First-principles data

compound & symmetry & system & functional & remark & result & observed \\
\hline
SrPbTi2O6 & P4/mmm & +0.75% biaxial strain in the (001) plane & GGA-PBEsol & - & theoretical VBM–CBM gap 1.9 eV & Pb0.5Sr0.5TiO3 (alloy): optical gap 3.55 eV (film) \\
MnO2 & Pa-3 & spins alternating (001) planes & rSCAN & - & theoretical smallest valence-to-conduction band gap at the same k-point 0.908 eV & MnO2 (β, P42/mnm): band gap 0.26 eV \\
N₃NbTi₂ & C2/m, monoclinic & C2/m order with 50% unlike pairs & r²SCAN & - & average DOS within approximately ±0.4 eV of the Fermi level 0.431 states/eV per atom & - \\
MnO₉Sb₂Sr₃ & P6₃/mmc, hexagonal & - & PBE+U & - & average volume per atom 14 Å³/atom & - \\
AgCu₃O₂ & R-3m, rhombohedral & - & GGA-PBE & - & m_e* 0.93 m_0 & - \\
Li₂NbOsS₆ & R-3, rhombohedral & - & GGA-PBE & doubtful: it includes the strain energy of another functional's geometry & formation energy per atom -0.6 eV/atom & - \\
NbMoCSi & P3m1 & - & GGA-PBEsol & - & density 7.337 g cm⁻³; nearest-neighbor distance averaged over all atoms 2.292 Å; a 2.973 Å; lattice constant c 6.768 Å; mean bond length between the Nb site and its 3 nearest neighbours 2.256 Å & - \\
AlAsGaN & P3m1, trigonal & -0.8% biaxial strain in the (0001) plane & LDA & doubtful & mean Fermi speed 4.375 10⁵ m/s & - \\
InCrO3 & R3c & +2% biaxial strain in the (10-10) plane & HSE & - & highest spin magnetic moment among all atomic sites 2.902 μB & unstrained InCrO3 (Pnma): ordered moment 2.5 μB (for Cr, 1.5 K, neutron powder diffraction) \\
BiGeTe₂ & R-3m, rhombohedral & - & PW91 & - & average DOS within approximately ±0.4 eV of the Fermi level 0.452 states/eV per atom & - \\
Fe2Co3Cu3 & P4mm & +3.6% biaxial strain in the (001) plane & PBE+D2 & - & average DOS within approximately ±0.2 eV of the Fermi level 0.788 states/eV per atom; spin polarization ratio near the Fermi energy -61.75 %; highest spin magnetic moment among all atomic sites 2.765 μB & - \\
FeLi₂O₃ & Cmc2₁, orthorhombic & - & GGA-PBEsol & - & net spin moment 0.0 μ_B/atom & - \\
In₄N₂PSb & Cm, monoclinic & +2% biaxial strain in the (001) plane & GGA-PBEsol & - & average volume per atom 22 Å³/atom & - \\
ordered Hf₀.₅Ti₀.₅B & Pmc2₁, orthorhombic & - & revPBE & - & formation energy per atom -0.8 eV/atom & - \\
Bi4PO4Br & C2/m & - & MACE-MPA-0 (machine-learned potential) & - & polycrystalline shear modulus in the Voigt-Reuss-Hill approximation 20.09 GPa; VRH-averaged elastic modulus E 51.67 GPa & - \\
C14 Laves phase Fe₂Ti & P6₃/mmc, hexagonal & +1.2% uniaxial strain along [0001] & SevenNet-l3i5 (machine-learned potential) & - & average volume per atom 13 Å³/atom & unstrained Fe2Ti (P63/mmc): volume 12.89 Å³/atom (diffraction) \\
Ba2LaNbO6 & C2/m & -2% biaxial strain in the (001) plane & GGA-PBEsol & - & energy difference ΔE with respect to the unstrained lattice 7.226 meV atom⁻¹; mean in-plane stress σ_∥ (positive = tensile) -3.572 GPa & - \\
beta-quartz O₂Si & - & -1.5% uniaxial strain along [1-100] & GGA-PBEsol & - & m_e* 0.52 m_0 & O2Si (amorphous): electron mass 0.5 m_e (film, tunnelling effective mass, thermally grown thin oxide, Fowler-Nordheim tunnelling) \\
NbNiSi₆W & I4mm, tetragonal & - & GGA-PBE & - & formation energy per atom -0.3 eV/atom & - \\
ZnCdTe2 & P-4m2 & at 1.5 GPa & LDA & - & average volume per atom 29 Å³/atom & - \\
Cs2AuMnCl6 & P-3m1 & - & GGA-PBEsol & - & average DOS within approximately ±0.2 eV of the Fermi level 0.551 states/eV per atom; spin polarization ratio near the Fermi energy 71.89 %; highest spin magnetic moment among all atomic sites 3.993 μB & - \\
BIn₃P₄ & P-43m, cubic & - & MS2 & - & hole conductivity effective mass (directional harmonic mean) 0.496 m_0 & - \\
Sn2GeSiO8 & Cmmm & -1.5% biaxial strain in the (010) plane & PBE0@PBE & - & theoretical smallest valence-to-conduction band gap at the same k-point 4.450 eV & - \\
marcasite-type P₂Ru & - & - & TPSS & - & m_e* 0.69 m_0 & - \\
Mo4Se3Te5 & Pm & - & GLLB-SC & - & hole conductivity effective mass (directional harmonic mean) 1.455 m_0 & - \\
H₆LaO₆Y & P-6, hexagonal & +2.4% biaxial strain in the (0001) plane, other dimensions held & r²SCAN & - & hole conductivity effective mass (directional harmonic mean) 1.111 m_0; energy difference ΔE with respect to the unstrained lattice 3.764 meV atom⁻¹; mean in-plane stress σ_∥ (positive = tensile) 3.182 GPa & - \\
VAlO3 & R-3 & - & GGA-PBE & - & net spin moment 0.4 μ_B/atom & - \\
AlAsIn₂P₂ & Cm, monoclinic & -1% uniaxial strain along [010] & GGA-PBEsol & doubtful & mean clamped-ion dielectric constant 11.05; n_avg (long-wavelength limit, mean over directions) 3.325 & - \\
FeCo4 & C2/m & - & SCAN & - & net spin moment 1.9 μ_B/atom & Fe0.2Co0.8 (alloy): saturation moment per atom 1.95 μB \\
MoSTe & Pm, monoclinic & - & GGA-PBE & - & theoretical smallest valence-to-conduction band gap at the same k-point 0.644 eV & - \\
Cr₂N₇Ti₅ & C2/m, monoclinic & C2/m order with 33% unlike pairs & GGA-PBE & doubtful: it includes the strain energy of another functional's geometry & energy relative to the C2/m ordering with 38% unlike pairs -10.84 meV atom⁻¹ & - \\
cubic perovskite BaO₃Ti & - & - & r²SCAN & - & average volume per atom 13 Å³/atom & volume 12.89 Å³/atom (diffraction) \\